Calculated properties

Li3OsO4 (space group I4/mmm) by r²SCAN -> formation energy from the elements -1.7 eV atom⁻¹
CrO2Cl2 (space group Fmm2) by PBE -> formation energy from the elements -1.3 eV atom⁻¹
BaCeO3 (space group R-3c), non-spin-polarized by r²SCAN -> formation energy from the elements -3.4 eV atom⁻¹; vs expt.: BaCeO3 (perovskite, Pnma): formation enthalpy = -1688.6 kJ/mol (powder, 298 K, solution calorimetry)
Zr4Nb8N3 (space group P4/mmm) by r²SCAN -> formation energy from the elements -0.7 eV atom⁻¹
LaIrPtAl2 (space group I4mm) by PBE -> formation energy from the elements -1.0 eV atom⁻¹
ZnTiN2 (space group P63mc) by r²SCAN -> formation energy from the elements -1.0 eV atom⁻¹
CsPbBiBr6 (space group P-1) by r2SCAN+rVV10 -> formation energy from the elements -1.2 eV atom⁻¹
Mn2VF6 (space group P4_2/m) by r2SCAN+U -> formation energy from the elements -2.9 eV atom⁻¹
Tl6SI4 (space group P4/mnc) by r2SCAN+rVV10 -> formation energy from the elements -0.7 eV atom⁻¹; vs expt.: formation enthalpy = -595 kJ/mol (at 298 K, by electromotive force measurements)
KLaTc2O6 (space group P4/mmm) by r2SCAN+rVV10 -> formation energy from the elements -2.4 eV atom⁻¹
Mn2TaSi (space group Fm-3m) by PBE -> formation energy from the elements -0.4 eV atom⁻¹
CsSnI3 (space group P6_3/mmc) by r2SCAN+rVV10 -> formation energy from the elements -1.0 eV atom⁻¹